First-principles data

| Compound | Symmetry | System | lab value | Theory | Remark | Result |
|---|---|---|---|---|---|---|
| C15 YbRh₂ | - | rhodium-site silver, 1 in 16 | - | DFT (PBEsol) | doubtful | D(E) averaged from about 0.4 eV below to about 0.4 eV above E_F 4.596 states/eV per atom; total spin magnetic moment of the cell 2.279 Bohr magnetons |
| Hf₂Ir₂Co₂InGa | #115 | neutral iridium on the hafnium site (site 1 of 2), 32-atom cell | - | DFT (PBEsol) | - | D(E) averaged from about 0.4 eV below to about 0.4 eV above E_F 0.515 states/eV per atom; spin polarization near E_F 7.86 %; total spin magnetic moment of the cell 8.8 Bohr magnetons; largest local magnetic moment (spin contribution) 1.101 Bohr magnetons |
| TaW₄N₅ | #8 | neutral oxygen interstitial, 30-atom cell | - | HISS+SOC | - | D(E) averaged from about 0.4 eV below to about 0.4 eV above E_F 0.279 states/eV per atom |
| MgLa₂Zn₄Si₃ | #115 | - | - | r2SCAN meta-GGA | - | D(E) averaged from about 0.4 eV below to about 0.4 eV above E_F 0.298 states/eV per atom |
| Ti₂Al₅ | #2 | neutral nitrogen interstitial, 28-atom cell | - | HSE06 hybrid DFT | - | D(E) averaged from about 0.4 eV below to about 0.4 eV above E_F 0.391 states/eV per atom |
| AgMnSe₂ | #160 | - | - | DFT (PBEsol) | not the ground state | D(E) averaged from about 0.4 eV below to about 0.4 eV above E_F 0.544 states/eV per atom; spin polarization near E_F 20.58 %; largest local magnetic moment (spin contribution) 3.634 Bohr magnetons |
| AuCu₂GaS₄ | #121 | neutral sulfur on the gold site, 32-atom cell | - | DFT (PBEsol) | - | D(E) averaged from about 0.4 eV below to about 0.4 eV above E_F 0.550 states/eV per atom |
| SrCu₃Ge₂ | #194 | copper-site nickel (7-fold site), 1 in 18 | - | BEEF-vdW | - | D(E) averaged from about 0.4 eV below to about 0.4 eV above E_F 0.399 states/eV per atom |
| Sc4Rh8Zn2InGe | C2/m | - | - | HSE06 hybrid DFT | - | D(E) averaged from about 0.4 eV below to about 0.4 eV above E_F 0.183 states/eV per atom; alloy formation enthalpy from the R3̄m parent compounds Sc₂Rh₄ZnIn and Sc₂Rh₄ZnGe -4.224 meV atom⁻¹ |
| ScGe₂BiTe₅ | #160 | germanium-site aluminum (site 1 of 2), 12.5% Al | - | DFT-LDA | - | D(E) averaged from about 0.4 eV below to about 0.4 eV above E_F 0.350 states/eV per atom |
| Pd₈AuSn₆ | #148 | palladium-site platinum (12-fold site), 1 in 16 | - | r2SCAN+SOC | - | D(E) averaged from about 0.4 eV below to about 0.4 eV above E_F 0.377 states/eV per atom |
| hcp Ru | - | vanadium on a lattice site, 6.25% V | - | HSE06 hybrid DFT | - | D(E) averaged from about 0.4 eV below to about 0.4 eV above E_F 0.605 states/eV per atom |
| SrCa₂Cu₂ | #127 | strontium-site yttrium, 1 in 6 | - | rev-vdW-DF2 | - | D(E) averaged from about 0.4 eV below to about 0.4 eV above E_F 0.703 states/eV per atom |
| Sc₄Rh₂CoZn | #166 | - | - | HSE12s | - | D(E) averaged from about 0.4 eV below to about 0.4 eV above E_F 0.417 states/eV per atom |
| Y₃GeTe₂ | #12 | tellurium-site chlorine (site 1 of 3), 1 in 12 | - | DFT (PBEsol) | - | D(E) averaged from about 0.4 eV below to about 0.4 eV above E_F 0.342 states/eV per atom |
| tetrataenite (NiFe) | - | - | NiFe (alloy, Fm-3m): ordered moment = 2.6 μB (for Fe, neutron diffuse scattering) | DFT (PBEsol) | - | D(E) averaged from about 0.4 eV below to about 0.4 eV above E_F 0.821 states/eV per atom; spin polarization near E_F -26.44 %; largest local magnetic moment (spin contribution) 2.561 Bohr magnetons |
| Ag₃Cu₄ | #146 | neutral silver vacancy, 28-atom cell | - | HSE06 hybrid DFT | - | D(E) averaged from about 0.4 eV below to about 0.4 eV above E_F 0.236 states/eV per atom |
| CsCl-type RhIn | - | indium-site tin, 1 in 16 | - | MS-PBEl | - | D(E) averaged from about 0.4 eV below to about 0.4 eV above E_F 0.537 states/eV per atom |
| GeSi₁₃C₂ | #8 | neutral silicon vacancy (site 4 of 10), 32-atom cell | - | HSE06 hybrid DFT | doubtful: a label or description may not fit the structure that was computed | D(E) averaged from about 0.4 eV below to about 0.4 eV above E_F 0.092 states/eV per atom |
| cubic Laves phase TaCr₂ | - | tantalum-site molybdenum, 12.5% Mo | - | OFR2 | - | D(E) averaged from about 0.4 eV below to about 0.4 eV above E_F 1.075 states/eV per atom |
| ZrTa2NbN4 | P4mm | Hf substituting for Zr, 1 in 4 | - | r2SCAN+SOC | - | D(E) averaged from about 0.4 eV below to about 0.4 eV above E_F 0.379 states/eV per atom |
| VMo₂NbO₈ | #65 | neutral molybdenum vacancy, 24-atom cell | - | r2SCAN+D3(BJ) | not the ground state | D(E) averaged from about 0.4 eV below to about 0.4 eV above E_F 0.288 states/eV per atom; spin polarization near E_F 53.18 %; total spin magnetic moment of the cell 3.998 Bohr magnetons; largest local magnetic moment (spin contribution) 1.504 Bohr magnetons |
| Ga2AlN2As | Imm2 | Mg substituting for Al, 1 in 5 | - | HSE06 hybrid DFT | - | D(E) averaged from about 0.4 eV below to about 0.4 eV above E_F 0.082 states/eV per atom |
| Mg₂PdAu₄Zn | #123 | - | - | DFT (PBEsol) | - | D(E) averaged from about 0.4 eV below to about 0.4 eV above E_F 0.303 states/eV per atom |